Calculated properties

Calculations on Al1 C1 Ta1 Ti1 (R3m) with MACE-MPA-0 (machine-learned potential) yield a volume per atom of 14.5 Å^3/atom.

With PET-OMat-S (machine-learned potential), we obtain for Cd1 Hg1 S4 Zn2 (P1) (P1 site ordering, fraction of unlike pairs = 54%) a volume per atom of 23.2 Å^3/atom.

With DFT-PBE, we obtain for dilithium sulfide (P63/mmc) a volume per atom of 14.2 Å^3/atom. In experiments on Li2S (Fm-3m), the volume is 15.62 Å³/atom (diffraction).

With WC, we obtain for C3 Ge1 Si4 (P-43m) a volume per atom of 12.8 Å^3/atom.

Calculations on Li6CS (P-6m2) (-1.5% biaxial strain in the (0001) plane) with MACE-MPA-0 (machine-learned potential) yield a volume per atom of 11.7 Å^3/atom.

Calculations on Au2 In1 (Amm2) with PET-OMat-S (machine-learned potential) yield a volume per atom of 20.2 Å^3/atom.

With rigid-ion Morse (force field), we obtain for O8 Si2 Sn1 Ti1 (P3) (at 4 GPa) a volume per atom of 18.5 Å^3/atom.

With r²SCAN+D3(BJ), we obtain for alpha-SnO (P4/nmm) a volume per atom of 17.2 Å^3/atom. When it is measured, the volume is 18.13 Å³/atom (296 K, diffraction).

Calculations on Hg1 Te2 Zn1 (P-4m2) ([110] axis strained uniaxially by -0.75%) with DFT-PBEsol yield a volume per atom of 31.1 Å^3/atom.

Calculations on As1 In2 Sb1 (P-4m2) with PET-OMAD-S (machine-learned potential) yield a volume per atom of 31.4 Å^3/atom.

Calculations on germanium (Ia-3) (-1.5% (110) biaxial strain) with PET-OMat-S (machine-learned potential) yield a volume per atom of 21.4 Å^3/atom. In the lab, unstrained Ge (Fd-3m) shows a volume of 22.63 Å³/atom (diffraction).

Calculations on Al1 Li1 P4 Sn2 (I-4) (at 6 GPa) with DFT-PBE yield a volume per atom of 21.5 Å^3/atom.